First-principles data

Compound & Symmetry & Case & Functional & Remark & Result & experiment \\
\hline
PdNiSi2 & P21 & +1% biaxial strain in the (010) plane, other dimensions held & PBE & - & ⟨d$_{NN}$⟩ 2.438 Å; shortest bond length from Pd to its first coordination sphere 2.449 Å; longest Pd bond length in the first coordination shell 3.075 Å & - \\
CdSiO$_3$ & Imm2 & - & r2SCAN & - & enthalpy of formation -2.1 eV/atom & CdSiO3 (phase not stated): formation enthalpy = -284.5 kcal/mol (298 K) \\
PtPdAsI & - & two-dimensional structure, biaxial strain ε$_∥$ = -1% & PBEsol & - & ⟨d$_{NN}$⟩ 2.526 Å; vertical height h between the lowest and highest atoms 3.623 Å; shortest bond length from As to its first coordination sphere 2.364 Å; longest As bond length in the first coordination shell 2.364 Å & - \\
InSe & - & two-dimensional structure, biaxial strain ε$_∥$ = +0.5% & PBE & - & ionization potential (IP) 5.9 eV & - \\
ordered Sn$_{0.5}$Si$_{0.5}$C & R3m & - & PET-OMAD-S (machine-learned potential) & - & elastic modulus C$_{44}$ 84.39 GPa; Poisson's ratio ν$_H$ in the Hill approximation 0.207; longitudinal acoustic velocity (polycrystalline average) 7.330 km/s; shear sound speed (polycrystalline) 4.457 km/s; θ$_D$^el 616.2 K & - \\
AgCsF$_2$ & P4/mmm & - & PET-MAD-S 1.6 (machine-learned potential) & - & bulk modulus 39 GPa & - \\
Fe$_4$MnTa & P$\bar{6}$m2 & - & PBEsol & - & DOS near E$_F$ (about ±0.4 eV) 1.058 states/eV per atom; spin polarization near the Fermi level 2.79 %; maximum atom-resolved spin moment 3.263 μB & - \\
ordered BeI$_{1.25}$Br$_{0.75}$ & P1 & (001)-plane biaxial strain: -1.5%, cell clamped out of plane & PBE+D3(BJ) & doubtful & orientationally averaged effective hole mass (harmonic average) 2.500 m_e & - \\
Co$_{12}$NbTi$_3$ & Cmmm & under 10 GPa pressure & PET-OMAD-S (machine-learned potential) & - & cell volume per atom 11 A^3/atom & - \\
Ca2TiSiO6 & P4/mmm & - & MACE-MPA-0 (machine-learned potential) & - & cell volume per atom 11 A^3/atom & Ca2TiSiO6 (Fm-3m): volume = 10.17 Å³/atom (diffraction) \\
wurtzite AlSb & - & - & GW (G₀W₀@LDA) & - & calculated band gap E$_g$ 1.4 eV & AlSb (F-43m): band gap = 1.6 eV (300 K) \\
PdNiSi4 & R-3m & - & r2SCAN & - & DOS near E$_F$ (about ±0.2 eV) 0.313 states/eV per atom & - \\
PbMgO$_3$ & R3c & - & PBEsol & - & elastic modulus C$_{33}$ 185.3 GPa; elastic modulus C$_{44}$ 68.38 GPa; Poisson's ratio ν$_H$ in the Hill approximation 0.274; longitudinal acoustic velocity (polycrystalline average) 5.325 km/s; shear sound speed (polycrystalline) 2.973 km/s; θ$_D$^el 429.1 K & - \\
ordered Ge$_{0.2}$Si$_{0.8}$ & R3m & uniaxial strain ε = +2% along [0001] & GFN1-xTB (tight binding) & - & strain energy E$_s$ 3.672 meV per atom; σ$_{uniaxial}$ (tensile > 0) 2.612 GPa & - \\
SnTiCaSrO$_6$ & Pmm2 & - & HSE06 & - & calculated direct band gap 5.369 eV & - \\
VSe$_2$ & - & two-dimensional structure & r2SCAN & - & min. optical phonon freq. at Γ (imag. as negative) 145.7 cm⁻¹ & - \\
Pd$_2$LaGe$_2$ & I4/mmm & under 2 GPa pressure & PBE & - & volume change -1.843 % & - \\
Al$_8$MoTi$_3$ & Amm2 & under uniaxial strain of +1.5% in the [100] direction, other dimensions fixed & TPSS & - & DOS near E$_F$ (about ±0.4 eV) 0.558 states/eV per atom & - \\
Mo$_3$CoFe$_2$O$_{12}$ & Cmm2 & - & r2SCAN & - & maximum atom-resolved spin moment 4.090 μB & - \\
ordered LiI$_{0.5}$Br$_{0.5}$ & P4/mmm & - & RPBE & - & enthalpy of formation -1.3 eV/atom & - \\
ordered InP$_{0.5}$As$_{0.5}$ & P$\bar{4}$m2 & - & r2SCAN & - & cell volume per atom 27 A^3/atom & - \\
SnZnTi$_2$ & Pmmm & under 4.5 GPa pressure & PBEsol & - & longest Ti bond length in the first coordination shell 2.972 Å; volume change -3.470 % & - \\
GaIn$_5$Sb$_6$ & Pm & uniaxial strain ε = +1.2% along [010] & PET-OMAD-S (machine-learned potential) & - & strain energy E$_s$ 0.810 meV per atom; σ$_{uniaxial}$ (tensile > 0) 0.642 GPa & - \\
AuCu3-type YIn3 & Pm-3m & - & WC & - & cell volume per atom 24 A^3/atom & volume = 24.33 Å³/atom (diffraction) \\
YAlGaN3 & P3m1 & - & PET-OMAD-S (machine-learned potential) & - & bulk modulus 200 GPa & - \\
Sn3SiC2 & P3m1 & on the lattice of Ge3SiC2 & rev-vdW-DF2 & - & DOS near E$_F$ (about ±0.2 eV) 0.329 states/eV per atom & - \\
InAlO3 & Pm-3m & - & revPBE+D3 & - & DOS near E$_F$ (about ±0.2 eV) 0.224 states/eV per atom & - \\
TlAuAsCl & P3m1 & under 2 GPa pressure & LDA & - & DOS near E$_F$ (about ±0.2 eV) 0.627 states/eV per atom & - \\
K$_2$S & Pnma & constrained to the Rb$_2$S lattice & PBEsol & - & ⟨d$_{NN}$⟩ 3.222 Å; average distance from the K site to its first coordination shell 3.255 Å & - \\
SnTi$_2$Ba$_3$O$_9$ & P4/mmm & - & optB88-vdW & - & calculated direct band gap 1.974 eV & - \\
LiOH & P4/nmm & uniaxial strain ε = +1.5% along [100] & PBE+D3(BJ) & - & min. optical phonon freq. at Γ (imag. as negative) 288.6 cm⁻¹; ⟨ε$_∞$⟩ 2.372; long-wavelength index of refraction (isotropic average) 1.540 & unstrained LiOH (P4/nmm): refractive index = 1.464 (at 589 nm) \\
TaN & P63/mmc & - & PBEsol & - & enthalpy of formation -1.1 eV/atom & TaN (phase not stated): formation enthalpy = -243.3 kJ/mol, or -1.261 eV/atom (298 K) \\